When TlZn2GaTe4 [Ama2] is calculated with r²SCAN, the volume is 31.8 Å³/atom.
When Ce3Tl5 [Cmcm] is calculated with r²SCAN, the volume is 29.2 Å³/atom.
We ran r2SCAN+rVV10 on K2PdBr2Cl2 [C2] and found that its volume is 29.8 Å³/atom.
We ran r²SCAN on Re2MnB2 [P4/mbm] (no spin) and found that its volume is 10.0 Å³/atom.
We ran GGA-PBE on CoAl(BO3)2 [R-3] and found that its volume is 8.1 Å³/atom.
We ran GGA-PBE on CeRhZn [Pnma] and found that its volume is 19.5 Å³/atom.
We ran r²SCAN on NiAuGe2 [P-3m1] and found that its volume is 16.2 Å³/atom.
When Hg3CdSb4 [P21] is calculated with r²SCAN, the volume is 29.9 Å³/atom.
We ran r2SCAN+rVV10 on Cs5CuAs2 [R-3m] and found that its volume is 37.6 Å³/atom.
We ran r²SCAN on BaIr4Ge4 [I4/m] and found that its volume is 19.1 Å³/atom.
When Ba3Lu2O5Cl2 [I4/mmm] is calculated with r²SCAN, the volume is 19.6 Å³/atom.
When La2Be3H12 [Im-3m] is calculated with r2SCANh, the volume is 10.3 Å³/atom.
We ran r²SCAN on CsNaCdO2 [Pnma] and found that its volume is 18.4 Å³/atom.
We ran r2SCAN+rVV10 on lithium tetrafluoroantimonate(III) (LiSbF4) [I4_1/a] and found that its volume is 12.2 Å³/atom.
We ran GGA-PBE on NdTaS3 [Pma2] and found that its volume is 20.8 Å³/atom.
We ran r²SCAN on CoFeO3 [Pna21] and found that its volume is 10.0 Å³/atom.
When Sr2Ru3RhSi4 [P-4m2] is calculated with r²SCAN, the volume is 18.2 Å³/atom.
We ran r2SCAN+rVV10 on Tl2Ag2HfSe4 [C2/m] and found that its volume is 24.3 Å³/atom.
We ran r²SCAN on potassium metagallate (KGaO2) [Ima2] and found that its volume is 15.4 Å³/atom. When KGaO2 (Pbca) is measured, the volume is 15.07 Å³/atom (diffraction).
We ran r²SCAN on α-PbBiVO5 and found that its volume is 16.2 Å³/atom.
When Pb4S3I2 [R-3m] is calculated with vdW-DF-cx, the volume is 30.6 Å³/atom.
We ran r2SCAN+rVV10 on TcCo3P2 [Pmn2_1] and found that its volume is 11.2 Å³/atom.
When Tl2Cd2Te3 [Pnnm] is calculated with r²SCAN, the volume is 34.6 Å³/atom.
We ran r2SCANh on sodium yttrium sulfide (NaYS2) [R-3m] and found that its volume is 22.6 Å³/atom. Measurements on it find a volume of 22.49 Å³/atom (302 K, diffraction).